Simulation summary

Formula; Symmetry; Case; Method; Remark; Result; lab value
rutile titanium dioxide; P4_2/mnm; biaxially strained by +2.25% in the (001) plane; PBE0; -; calculated band-gap energy 4.1 eV; unstrained TiO2 (rutile, P42/mnm): band gap = 3.0 eV (direct)
GeSiO4; C2; biaxially strained by +0.8% in the (001) plane; LDA; -; "cell parameter a 4.931 Å; lattice parameter b 8.943 Å; unit-cell parameter c 8.254 Å; mass per unit volume 3.006 g/cm³; average nearest-neighbor distance 1.641 Å; minimum first-shell coordination distance d_min of Si 1.604 Å"; -
Bi2Te; P-3m1; -; PBE+D3(BJ); doubtful; electronic density of states near the Fermi level (within about 0.4 eV) 0.514 states/eV per atom; -
Sb2Te3 (antimony(III) telluride); C2/m; -; rev-vdW-DF2; -; volume 32 Å3/atom; Sb2Te3 (R-3m): volume = 31.24 Å³/atom (diffraction)